cesium lead indium chloride (CsPbInCl6) (space group P312, no. 149)
functional: LDA (VWN)
computed minimum direct band gap: 3.413 eV

beryllium zinc telluride (BeZn2Te3) (space group Cmc21, no. 36)
functional: hybrid DFT (HSE06)
computed minimum direct band gap: 2.680 eV

cubic perovskite potassium tantalate, ε_[001] = -1.2%, uniaxial
functional: PBEsol0
computed minimum direct band gap: 4.873 eV
lab value: unstrained KTaO3 (Pm-3m): smallest direct gap 4.15 eV (295 K, spectroscopic ellipsometry)

rock-salt cadmium sulfide (space group Fm-3m, no. 225)
functional: PBEsol+D3
remark: doubtful: the gap is so narrow that the bands may be crossed or inverted
computed minimum direct band gap: 2.046 eV
lab value: CdS (wurtzite, P63mc): band gap 2.5 eV

germanane (germanium monohydride) (space group P-3m1, no. 164), cell parameters taken from SiH
functional: MN12-SX
computed minimum direct band gap: 1.350 eV

K2HSCl (space group P21/m), on the lattice of K2HSBr
functional: revTPSS
computed minimum direct band gap: 3.824 eV

YAl3Si2O10 (space group Pnn2, no. 34)
functional: hybrid DFT (HSE06)
computed minimum direct band gap: 6.467 eV

TlHGeF6 (space group P1, no. 1)
functional: DFT (r2SCAN)
computed minimum direct band gap: 5.569 eV